{"formula": "In2TeS", "sg": "Fmmm", "case": "-1% biaxial strain in the (100) plane", "xc": "r2SCAN", "calculated band-gap energy [eV]": 0.17}
{"formula": "Hf3ZrS8", "sg": "C2/m", "case": "+3% biaxial strain in the (100) plane", "xc": "PBE+D3(BJ)", "longest S bond length in the first coordination shell [Å]": 2.580, "lattice strain perpendicular to the (100) planes [%]": -1.285}
{"formula": "monoclinic InGa3O6 (indium gallium oxide)", "sg": "Cm, monoclinic", "lab value": "In0.5Ga1.5O3 (alloy, monoclinic beta-Ga2O3 type (dominant), C2/m): band gap 4.55 eV (film)", "xc": "LDA", "calculated min. direct gap [eV]": 1.791}
{"formula": "monoclinic RuNi2Cu2 intermetallic", "sg": "C2/m, monoclinic", "xc": "PBEsol", "atomic volume [Å^3/atom]": 11.5}
{"formula": "tetragonal ScBN2", "sg": "P4/mmm, tetragonal", "xc": "WC", "Fermi velocity averaged over the Fermi surface [10⁵ m/s]": 4.601}
{"formula": "trigonal CaGaSiH", "sg": "P3m1, trigonal", "xc": "r2SCAN", "lowest optical phonon frequency at Γ (imaginary shown as negative) [cm⁻¹]": 153.7}
{"formula": "trigonal NbTi2Mo3N6 (niobium titanium molybdenum nitride)", "sg": "P3m1, trigonal", "xc": "r2SCAN", "ΔEf [eV atom⁻¹]": -0.94}
{"formula": "monoclinic CoPtSi2 (cobalt platinum silicide)", "sg": "P21, monoclinic", "case": "+1.5% (010) biaxial strain", "xc": "PET-OMAD-S (machine-learned potential)", "atomic volume [Å^3/atom]": 12.5}
{"formula": "orthorhombic HfZrTi2O8 (hafnium zirconium titanium oxide)", "sg": "C222, orthorhombic", "xc": "PBE0", "calculated min. direct gap [eV]": 4.434}
{"formula": "rhombohedral ZnSiN2", "sg": "R3m, rhombohedral", "xc": "PET-OMAD-S (machine-learned potential)", "remark": "without LO-TO splitting", "maximum zone-center phonon frequency (no LO-TO splitting) [cm⁻¹]": 1005}
{"formula": "KS3I", "sg": "R3m", "xc": "MACE-MPA-0 (machine-learned potential)", "elastic stiffness constant C11 [GPa]": 24.51, "elastic stiffness constant C12 [GPa]": 10.17, "elastic stiffness constant C13 [GPa]": 3.27, "elastic stiffness constant C33 [GPa]": 13.38, "elastic stiffness constant C44 [GPa]": 2.09}
{"formula": "LiSbO2", "sg": "P3m1", "case": "at 2 GPa", "xc": "PBE+D3(BJ)", "a-axis length [Å]": 3.812, "ρ [g/cm^3]": 4.663, "average nearest-neighbor distance ⟨dNN⟩ [Å]": 2.098, "ΔV/V0 [%]": -3.360}
{"formula": "rhombohedral Na2TaNbO6 (sodium tantalum niobium oxide)", "sg": "R3, rhombohedral", "case": "+1% (0001) biaxial strain", "xc": "PBE", "electron effective mass m* [m₀]": 0.75}
{"formula": "cubic ErAuSn intermetallic", "sg": "F-43m, cubic", "lab value": "volume 24.02 Å³/atom (diffraction)", "xc": "PBE", "atomic volume [Å^3/atom]": 25.9}
{"formula": "trigonal In3AlP4 (indium aluminum phosphide)", "sg": "P3m1, trigonal", "lab value": "In3AlP4 (alloy, P63mc): band gap 2.05 eV (nanostructure, 300 K, cathodoluminescence)", "xc": "HSE06", "calculated min. direct gap [eV]": 1.827}
{"formula": "Mg5ZnTe6", "sg": "P31m", "xc": "PBEsol", "atomic volume [Å^3/atom]": 32.4}